| Crystal | Symmetry | Method | Theoretical band gap [eV] | measured |
|---|---|---|---|---|
| MgMn5FeO12 | P1, No. 1 | HSE06 hybrid DFT | 2.39 | - |
| ZnGeTeO6 | P-31c | HSE06 hybrid DFT | 3.95 | - |
| Tl2PbGeS4 | P21/c | HSE06 hybrid DFT | 2.48 | - |
| AuAsSe4 | P-1, No. 2 | HSE06 hybrid DFT | 1.54 | - |
| C4H8Li2O8 | P-1, No. 2 | HSE06 hybrid DFT | 6.45 | - |
| CsAgPaTe4 | P21/m, No. 11 | HSE06 hybrid DFT | 0.00 | - |
| demicheleite-(Cl) (BiSCl) | Pnma | GW (G₀W₀@r2SCAN) | 2.83 | band gap = 1.9 eV (powder) |
| K2TiW3O12 | R-3m, No. 166 | HSE06 hybrid DFT | 3.90 | - |
| Sr3Mn2ScO9 | P-3m1, No. 164 | HSE06 hybrid DFT | 0.00 | - |
| Ca3In2N4 | C2/c | HSE06 hybrid DFT | 1.89 | - |
| KHgRhF6 | Imma, No. 74 | r2SCAN meta-GGA | 1.22 | - |
| CuMnS2 | Cm | HSE06 hybrid DFT | 0.00 | - |